First-principles data

* (100) intermetallic NbW surface (Cmmm), film thickness 8.1 Å: PET-OMAD-S (machine-learned potential) surface energy 3.31 J/m^2
* wurtzite ZnTe (P6$_{3}$mc), neutral zinc-site vacancy, supercell of 36 atoms, under zinc-rich conditions: DFT (PBEsol) E$_{form}$ 2.13 eV
* (100) ordered PbS$_{0.8}$Se$_{0.2}$ surface (I4/mmm), film thickness 8.3 Å: DFT-LDA surface energy 0.44 J/m^2
* cubic Laves phase Al$_{2}$Sc, neutral aluminum-site vacancy, 24-atom simulation cell: DFT (PBEsol) average outward displacement of the defect's nearest neighbors -0.100 Å, maximum displacement of a host atom from its unrelaxed position 0.111 Å
* titanium antimonide (TiSb$_{2}$) (I4/mcm), (101) slab, film thickness 4.3 Å: DFT (PBEsol) density of states N(E) averaged over approximately E$_{F}$ ± 0.2 eV 0.940 states/eV per atom
* ordered InSe$_{0.5}$S$_{0.5}$ (R3m), 2D form, number of layers: 4: PBE+D3(BJ) (remark: doubtful) m$_{h}$* (harmonic average over directions) 2.198 m_0
* (0001) trigonal Te surface, film thickness 15.9 Å: DFT-LDA surface energy 0.56 J/m^2
* Y$_{4}$SbAsS$_{3}$ (P$\bar{6}$m2): revPBE computed band gap 0.00 eV
* TiSe (Pnma), (001) surface, 6.2 Å film: DFT (PBE) work function φ 3.88 eV
* ordered Ga$_{0.25}$Al$_{0.75}$N (Pmn2$_{1}$), neutral aluminum-site vacancy (site 2 of 3), 32-atom simulation cell: DFT (PBEsol) net μ$_{spin}$ per cell 0.998 μ_B, highest spin magnetic moment among all atomic sites 0.318 μ_B
* ordered In$_{0.5}$Ga$_{0.5}$Sb (Cm): PET-OMat-S (machine-learned potential) polycrystalline shear modulus in the Voigt-Reuss-Hill approximation 21.61 GPa, VRH Young's modulus 54.72 GPa, Poisson's ratio ν$_{H}$ in the Hill approximation 0.266, H$_{V}$ (empirical estimate) 3.263 GPa
* Ge$_{4}$SnSiN$_{8}$ (P1), neutral nitrogen-site vacancy (site 2 of 8), 28-atom simulation cell: PW91 (remark: doubtful) computed width of the largest electronic gap close to E$_{F}$ 0.533 eV
* CrSBr (Pmmn): DFT-LDA average volume per atom 20.9 Å³ per atom
* hafnium zirconium titanium silicide (HfZr$_{2}$TiSi$_{4}$) (Pm), scandium substitutional on zirconium (site 1 of 2), site fraction 1/8: PET-MAD-S 1.6 (machine-learned potential) energy of substitution 0.26 eV
* magnesium manganese oxide (Mg$_{3}$MnO$_{4}$) (C2/m), neutral oxygen-site vacancy (next to 5 Mg and 1 Mn), 32-atom simulation cell: r2SCAN+rVV10 net μ$_{spin}$ per cell 0.000 μ_B, highest spin magnetic moment among all atomic sites 4.158 μ_B
* GeSi7 (Cmm2), (010) surface, 4.7 Å film, hydrogen-capped: DFT (PBEsol) computed band gap 0.98 eV
* ordered Si$_{0.5}$Ge$_{0.5}$C, 2D form: DFT (PBEsol) (remark: doubtful: it includes the strain energy of another functional's geometry) mixing energy relative to isostructural SiC and GeC sheets 4.923 meV/atom
* intermetallic CoPd$_{3}$Ag$_{5}$Sn$_{3}$ (P3m1): DFT (PBE) magnetization M 0.16 μ_B/atom
* gold sulfide (AuS), film with its surfaces parallel to the (10$\bar{1}$0) planes, ca. 10 Å thick, outermost sulfur exchanged for tellurium: DFT (PBEsol) work function φ 5.09 eV
* ordered NbSe$_{1.25}$S$_{0.75}$, 2D form: GFN1-xTB (tight binding) computed band gap 0.00 eV
* lithium tantalum niobium oxide (Li$_{2}$TaNbO$_{6}$) (R3): DFT (PBE) computed band gap 3.52 eV
* Cs7K5In2As6 (Pm): DFT (PBE) (remark: doubtful: the cell and its end members may not have kept one structure) Cs$_{6}$InAs$_{3}$–K$_{6}$InAs$_{3}$ mixing energy (P21/m endmembers as reference) 12.48 meV/atom
* hcp Pd (P63/mmc), (0001) surface, 11.4 Å film: DFT (PBEsol) density of states N(E) averaged over approximately E$_{F}$ ± 0.2 eV 2.322 states/eV per atom
* (100) Al$_{3}$Sb$_{2}$P surface (I$\bar{4}$m2), film thickness 10.6 Å: RPBE computed band gap 0.45 eV
* RuCuAl4 (R-3m), (11-20) surface, 6.2 Å film: revPBE computed band gap 0.00 eV
* strontium hafnium titanium oxide (Sr$_{2}$HfTiO$_{6}$) (I4/m): DFT (PBE) (remark: doubtful) m$_{h}$* (harmonic average over directions) 1.798 m_0
* low cristobalite (SiO$_{2}$), neutral oxygen self-interstitial, 24-atom simulation cell: HSE06@PBE computed width of the largest electronic gap close to E$_{F}$ 6.901 eV, computed E$_{LUMO}$ − E$_{HOMO}$ 6.901 eV [expt.: undoped SiO2 (P3221): optical gap = 9.65 eV (low-loss EELS onset)]
* intermetallic K$_{2}$AgBi (Cmcm): revTPSS electron effective mass 0.17 m_0
* beryllium osmium silicide (BeOs$_{2}$Si), film with its surfaces parallel to the (110) planes, slab thickness of about 8 Å, indexed in the ordered cell, Be atoms nearest the surface replaced with V: DFT (PBEsol) density of states N(E) averaged over approximately E$_{F}$ ± 0.2 eV 0.697 states/eV per atom
* gallium aluminum nitride (GaAl$_{5}$N$_{6}$) (Cm), neutral gallium-on-aluminum antisite (site 3 of 5), 36-atom simulation cell: DFT (PBE) average outward displacement of the defect's nearest neighbors 0.054 Å, maximum displacement of a host atom from its unrelaxed position 0.063 Å
* Ga3PAsSb (P3m1), Hg substituting for Ga (next to 1 As and 3 Sb), 1 in 12: DFT-LDA density of states N(E) averaged over approximately E$_{F}$ ± 0.4 eV 0.099 states/eV per atom
* TaMo2WCN3 (P3m1): DFT (PBE) average volume per atom 10.5 Å³ per atom